Calculated properties

monoclinic Sr2MgAlIn2 (Cm, no. 8), +1.5% uniaxial deformation along [010] by MS-PBEl -> volume 30 Å^3/atom
trigonal LuGa4AlP6 (P3m1, no. 156) by r2SCAN -> volume 22 Å^3/atom
In2Bi2Se5 (P-3m1) by vdW-DF-C09 -> volume 27 Å^3/atom
rhombohedral LaCoH6 (R-3m, no. 166) by PET-OMat-S (machine-learned potential) -> volume 8 Å^3/atom
rhombohedral Ga5Al2SbAs6 (R3m, no. 160) by LDA -> volume 23 Å^3/atom
GaAsO4 (I41/amd) by r2SCAN -> volume 10 Å^3/atom; vs experiment: GaAsO4 (P3121): volume = 13.63 Å³/atom (293 K, diffraction)
tetragonal Ti2NiAu (P4mm, no. 99), -2.4% equibiaxial strain in (100) by HSEsol -> volume 14 Å^3/atom
rhombohedral TlAsSe2 (R3m, no. 160) by r2SCAN+SOC -> volume 26 Å^3/atom; vs experiment: TlAsSe2 (P21/c): volume = 27.29 Å³/atom (293 K, diffraction)
hexagonal BSb (P6_3mc, no. 186) by LDA -> volume 17 Å^3/atom
monoclinic PdPt5 (C2/m, no. 12) by BLYP -> volume 17 Å^3/atom
Sn7S5Se2 (R-3m) by rMS-RPBEl -> volume 26 Å^3/atom
Mo3Co3Al2 (R32) by EAM (force field) -> volume 15 Å^3/atom
ZrTe (P4/nmm) by r2SCAN+D3(BJ) -> volume 25 Å^3/atom; vs experiment: ZrTe (P-6m2): volume = 23.68 Å³/atom (diffraction)
trigonal CaMg2Sb2 (P-3m1, no. 164) by r2SCAN -> volume 29 Å^3/atom; vs experiment: volume = 28.51 Å³/atom (diffraction)
hexagonal ZrZn2 (P6_3/mmc, no. 194) by optB86b-vdW -> volume 17 Å^3/atom; vs experiment: ZrZn2 (Fd-3m): volume = 16.86 Å³/atom (diffraction)
orthorhombic NaLiTe (Pnma, no. 62) by PBEsol -> volume 24 Å^3/atom; vs experiment: volume = 25.07 Å³/atom (diffraction)